compound & space group & functional & cell volume per atom [Å³ per atom] & experiment \\
\hline
orthorhombic calcium zirconate & - & r2SCAN+D3 & 12.8 & volume = 12.87 Å³/atom (diffraction) \\
AlTa$_{2}$C MAX phase & #194 & optB88-vdW & 14.4 & - \\
CdI2-type germanium diiodide & - & MS2 & 37.3 & GeI2 (P-6m2): volume = 32.94 Å³/atom (diffraction) \\
NiCO$_{3}$ (nickel carbonate) & #167 & vdW-DF3-opt2 & 8.9 & volume = 9.05 Å³/atom (diffraction) \\
Ba2BiInS5 & Cmc21 & r2SCANh & 27.7 & volume = 27.36 Å³/atom (293 K, diffraction) \\
Ga$_{3}$Sc$_{5}$ & #193 & PBE+D3 & 20.3 & - \\
wurtzite-stannite copper cadmium germanium sulfide & #31 & vdW-DF2 & 22.4 & volume = 19.85 Å³/atom (diffraction) \\
LiLuF4 & I41/a & RPBE & 12.5 & - \\